DFT results

[LDA] Cd8SSe7 (P3m1): volume per atom = 27.1 Å3/atom
[PET-OMat-S+D3(BJ) (machine-learned potential)] Cs2SeCl4Br2 (I4/mmm): volume per atom = 32.3 Å3/atom
[HSE06] Mg2Hg5S7 (R3m): volume per atom = 25.0 Å3/atom
[PET-OMAD-S (machine-learned potential)] BaLaN4 (C2): volume per atom = 16.5 Å3/atom
[HISS] LaCuSi (P63/mmc): volume per atom = 21.6 Å3/atom [lab value: volume 21.41 Å³/atom (diffraction)]
[PBEsol] AuCuGa2Te4 (I-42m): volume per atom = 28.1 Å3/atom
[HSE06] In3AlNSb3 (Amm2): volume per atom = 27.9 Å3/atom
[r2SCAN+SOC] Zr2S (P63/mmc): volume per atom = 20.4 Å3/atom
[AM05] Mg4IrCu (I422), at 7.5 GPa: volume per atom = 16.4 Å3/atom
[TPSS] ZrNbAlC (P-6m2): volume per atom = 15.8 Å3/atom
[r²SCAN] SnSi3 (P-4m2), -3% axial strain in the [100] direction: volume per atom = 23.0 Å3/atom
[LDA] PtAg2CuAl4 (P3m1): volume per atom = 15.3 Å3/atom
[PBEsol+D3(BJ)] AgAlSe2 (P-4m2): volume per atom = 23.4 Å3/atom [lab value: AgAlSe2 (I-42d): volume 23.83 Å³/atom (diffraction)]
[CHGNet 0.3.0 (machine-learned potential)] Na2Rh (Fm-3m), pressure: 3 GPa: volume per atom = 23.1 Å3/atom
[PET-OMat-S (machine-learned potential)] LiCoBr4 (I-4): volume per atom = 33.9 Å3/atom
[SevenNet-0 (machine-learned potential)] Ca2PtAuP2 (P-6m2), +1.5% biaxial strain in the (001) plane: volume per atom = 21.1 Å3/atom
[PET-OMat-S (machine-learned potential)] BaZrN2 (P4/nmm), pressure: 8 GPa: volume per atom = 17.4 Å3/atom
[LDA+U] Sr3Zn3BiAs2H3 (R3): volume per atom = 18.3 Å3/atom
[PBEsol] MgCaTe2 (P4/mmm): volume per atom = 28.8 Å3/atom
[rev-vdW-DF2] LiAlS2 (I-42d): volume per atom = 19.8 Å3/atom
[CHGNet 0.3.0 (machine-learned potential)] Bi2VSbO8 (I-4), pressure: 5 GPa: volume per atom = 13.0 Å3/atom
[r2SCAN+D3(BJ)] α-As2Se3, -2% axial strain in the [001] direction: volume per atom = 26.1 Å3/atom [lab value: unstrained As2Se3 (P21/c): volume 25.62 Å³/atom (diffraction)]
[r2SCAN+rVV10] 1T-SnSe2 (P-3m1), +2% axial strain in the [0001] direction: volume per atom = 26.8 Å3/atom [lab value: unstrained SnSe2 (P-3m1): volume 25.73 Å³/atom (diffraction)]
[HSE06] MnAlIn (Imma) (remark: not the ground state): volume per atom = 21.1 Å3/atom